{"compound": "TaMo2", "space_group": "P-3m1", "method": "SOGGA", "DOS within ~0.4 eV of EF [states/eV per atom]": 0.554}
{"compound": "BaCa2Mg2In2", "space_group": "R-3m", "system": "germanium dopant on an indium site (Ge_In), site fraction 1/8", "method": "vdW-DF-C09", "remark": "doubtful: it includes the strain energy of another functional's geometry", "substitution energy [eV]": -0.55}
{"compound": "CuNiAl4Ru4", "space_group": "P4/m", "method": "PET-OMat-S (machine-learned potential)", "volume per atom [Å³ per atom]": 13.2}
{"compound": "FeCo6P4", "space_group": "P-6m2", "system": "platinum dopant on a cobalt site (Pt_Co) (4-fold site), site fraction 1/18", "method": "DFT-LDA", "remark": "not the ground state; doubtful: it includes the strain energy of another functional's geometry", "substitution energy [eV]": 1.17}
{"compound": "NiAg2Cu3Ir", "space_group": "Cm", "method": "DFT (r2SCAN)", "D_calc [g cm⁻³]": 11.63, "average nearest-neighbour interatomic distance [Å]": 2.558, "lattice constant a [Å]": 8.400, "lattice constant b [Å]": 3.862, "lattice constant c [Å]": 5.853, "angle β between the conventional lattice vectors a and c [degrees]": 98.72}
{"compound": "ordered In0.6Ga0.4P", "space_group": "C2", "system": "(100) slab, film thickness 4.5 Å", "method": "DFT-LDA", "CBM depth below vacuum [eV]": 4.54}
{"compound": "Ta2TiVFe2", "space_group": "C2/m", "method": "HISS", "volume per atom [Å³ per atom]": 14.0}
{"compound": "Al4Zr2C5", "space_group": "R-3m", "system": "gold dopant on an aluminum site (Au_Al) (site 1 of 2), site fraction 1/12", "method": "DFT (r2SCAN)", "DOS within ~0.4 eV of EF [states/eV per atom]": 0.187}
{"compound": "Zr2ZnN", "space_group": "R-3m", "system": "(11-20) slab, film thickness 6.5 Å", "method": "HISS+SOC", "DOS within ~0.2 eV of EF [states/eV per atom]": 0.509}
{"compound": "Sc6Si2C", "space_group": "Fm-3m", "system": "(111) surface, 20.0 Å film", "method": "DFT (r2SCAN)", "electron work function [eV]": 3.70}
{"compound": "MgFeF4", "space_group": "C2/c", "system": "chlorine dopant on a fluorine site (Cl_F) (next to 1 Fe and 2 Mg), site fraction 1/16", "method": "DFT (PBEsol)", "total spin magnetic moment of the cell [μB]": 16, "largest local spin magnetic moment μ_spin [μB]": 3.496}
{"compound": "orthorhombic silver aluminate", "system": "boron dopant on an aluminum site (B_Al), site fraction 1/8", "method": "hybrid DFT (HSE06)", "calculated widest DOS gap near the Fermi level EF [eV]": 2.370, "calculated gap between the highest occupied and lowest unoccupied levels [eV]": 2.370, "experimental value": "undoped AgAlO2 (orthorhombic β, Pna21): band gap = 2.95 eV"}
{"compound": "Ba3SrNb2O9", "space_group": "P-3m1", "method": "DFT (PBEsol)", "calculated band-gap energy [eV]": 3.05}
{"compound": "Yb3Cu4Si4", "space_group": "C2/m", "system": "arsenic dopant on a silicon site (As_Si) (6-fold site), site fraction 1/12", "method": "hybrid DFT (HSE06)", "remark": "doubtful: it includes the strain energy of another functional's geometry", "substitution energy [eV]": -1.23}
{"compound": "BaIrGa2", "space_group": "P63/mmc", "system": "(10-10) surface, 3.7 Å film", "method": "SevenNet-l3i5 (machine-learned potential)", "specific surface energy [J/m²]": 0.91}
{"compound": "ZrRu2Si2", "space_group": "I4/mmm", "system": "(100) slab, film thickness 6.1 Å", "method": "DFT (r2SCAN)", "electron work function [eV]": 4.63}
{"compound": "ordered Sn0.125Ge0.3125Si0.5625", "space_group": "P1", "system": "neutral vacant silicon site (Va_Si) (site 2 of 9), 32-atom supercell, elemental reference states", "method": "DFT (PBEsol)", "defect formation energy [eV]": 1.55}
{"compound": "TiZn6", "space_group": "R-3m", "system": "neutral titanium-on-zinc antisite defect (Ti_Zn) (next to 3 Ti and 8 Zn), periodic cell with 28 atoms", "method": "DFT (r2SCAN)", "avg. 1NN radial relaxation around the defect (+ outward, − inward) [Å]": 0.019, "maximum host-atom displacement [Å]": 0.236}
{"compound": "Rb2PdCl4F2", "space_group": "C2/m", "method": "PBEsol+DMFT", "long-time d-shell moment in the paramagnet (maximum over sites) [μB]": 0.000, "largest equal-time local magnetic moment of any d shell [μB]": 1.077}
{"compound": "In4Sb3Se", "space_group": "I-42m", "system": "neutral vacant selenium site (Va_Se), periodic cell with 32 atoms", "method": "DFT-LDA", "DOS within ~0.4 eV of EF [states/eV per atom]": 0.177}
{"compound": "Pd6ZnSi", "space_group": "I4/mmm", "method": "DFT (PBEsol)", "c33 [GPa]": 231.3, "c44 [GPa]": 90.76, "VRH Poisson's ratio": 0.372, "polycrystalline longitudinal elastic wave velocity vl [km s⁻¹]": 4.939, "isotropic aggregate VS [km s⁻¹]": 2.228, "elastic Debye temperature θD [K]": 310.6}
{"compound": "Pt7SbS8", "space_group": "P1", "system": "far pair", "method": "DFT-LDA", "remark": "doubtful: it includes the strain energy of another functional's geometry", "E_int of the pair (< 0 for attraction) [eV]": 0.534}
{"compound": "LaIr2Ga2", "space_group": "P4/nmm", "method": "DFT (PBEsol)", "E_f [eV/atom]": -0.69}
{"compound": "Ti7PtC5", "space_group": "Cm", "system": "dopants close together", "method": "hybrid DFT (HSE06)", "remark": "doubtful: it includes the strain energy of another functional's geometry", "E_int of the pair (< 0 for attraction) [eV]": 0.802}
{"compound": "Fe4Pt2Pd2GaSi2Ge", "space_group": "I4mm", "method": "DFT (PBEsol)", "net magnetic moment μ [Bohr magnetons per atom]": 0.67}
{"compound": "VMoGe4", "space_group": "Cmmm", "method": "DFT (r2SCAN)", "D_calc [g cm⁻³]": 8.187, "average nearest-neighbour interatomic distance [Å]": 2.655, "average nearest-neighbor distance around Mo (CN = 10) [Å]": 2.698, "average nearest-neighbor distance around V (CN = 10) [Å]": 2.694}
{"compound": "Na4BeAlSi4O12Cl", "space_group": "I-4", "method": "PBEsol0", "calculated widest DOS gap near the Fermi level EF [eV]": 7.152, "calculated gap between the highest occupied and lowest unoccupied levels [eV]": 7.152}
{"compound": "LiCdInSe3", "space_group": "Cm", "system": "(010) slab, film thickness 6.3 Å", "method": "vdW-DF-C09", "IP [eV]": 5.74}
{"compound": "Ti5Te4", "space_group": "I4/m", "method": "DFT (PBEsol)", "volume per atom [Å³ per atom]": 20.7, "experimental value": "volume = 21.65 Å³/atom (diffraction)"}
{"compound": "wurtzite-stannite Ag2HgSnSe4", "system": "indium dopant on a silver site (In_Ag), site fraction 1/8", "method": "DFT (r2SCAN)", "remark": "doubtful", "substitution energy [eV]": -0.03}
{"compound": "Sr2CaMoN4", "space_group": "Pmn21", "system": "neutral strontium interstitial (Sr_i), 32-atom supercell, elemental reference states", "method": "DFT (PBEsol)", "defect formation energy [eV]": 2.13}
{"compound": "Fe8Pt3Ni", "space_group": "Pmmm", "system": "neutral Pt vacancy (next to 10 Fe and 2 Ni), 48-atom cell, from the pure elements", "method": "DFT (PBEsol)", "defect formation energy [eV]": 2.91}